Calculated properties

Within GGA-PBEsol, Fe4SrRbAs4 in No. 12 (lattice fixed to that of KSrFe4As4) is found to have a mean distance to the nearest neighbour of 2.476 Å and a mean distance from the Rb site to its 20 nearest neighbours of 3.526 Å. Within SevenNet-0+D3(BJ) (machine-learned potential), Ga2TeSe in No. 160 (P = 8 GPa) is found to have a volume of 22.9 Å³ per atom. TiVN2 in Pmm2 (+1% biaxial strain in the (010) plane) was studied in GFN1-xTB (tight binding), where its energy relative to the unstrained cell equals 2.228 meV/atom and its mean in-plane stress, positive in tension equals 3.649 GPa. Within SCAN, PbRbI2Br in No. 123 is found to have a volume of 46.9 Å³ per atom. Within GGA-PBE, AlFe3Mo3Ge in No. 6 is found to have a volume of 13.9 Å³ per atom. Within HSE, AuLiCl2 in No. 123 is found to have a calculated smallest direct gap of 1.986 eV. Within LAK, Al5Mo3 in No. 123 (sheared by +4.5% between the [110] and [001] axes) is found to have a density of states within about 0.2 eV of the Fermi level of 0.565 states/eV per atom, an energy relative to the unstrained cell of 8.434 meV/atom and a shear stress of 3.884 GPa. GaAl2ScO6 in No. 146 (sheared by +1.12% between the [1-100] and [0001] axes) was studied in GGA-PBEsol, where its mean electron mass equals 0.44 electron masses. NiZr4P in No. 124 was studied in GGA-PBE, where its net moment equals 0.00 μB per atom. Ag2Se (silver selenide) in No. 63 (relaxed from Cmcm) was studied in LDA, where its volume equals 20.8 Å³ per atom. When Ag2Se (P212121) is measured, the volume is 19.86 Å³/atom (290 K, diffraction). GeBi2Ga2Te7 in No. 156 (P = 1.5 GPa) was studied in rev-vdW-DF2 (remark: doubtful: the average over energy may be far from the value at the Fermi level itself, and can even change the other way), where its density of states within about 0.4 eV of the Fermi level equals 0.374 states/eV per atom. Hf2GeO6 in No. 71 was studied in GGA-PBEsol (remark: without LO-TO splitting), where its top optical phonon equals 676 cm⁻¹. AgLiMnS2 in I-4m2 (on the lattice of AgLiZnS2) was studied in GGA-PBEsol, where its net moment equals 0.93 μB per atom. Sr4Fe9O17 in C2 was studied in PBE+U, where its largest spin moment on one atom equals 4.280 μB. Within GGA-PBEsol, PbBi in Fm-3m (remark: doubtful: the k-mesh, or the interpolation on it, may be too coarse) is found to have a density of states within about 0.2 eV of the Fermi level of 0.778 states/eV per atom and a mean Fermi velocity of 12.36 10⁵ m/s. Cd2STe in No. 115 was studied in PET-OMat-S (machine-learned potential), where its volume equals 31.0 Å³ per atom.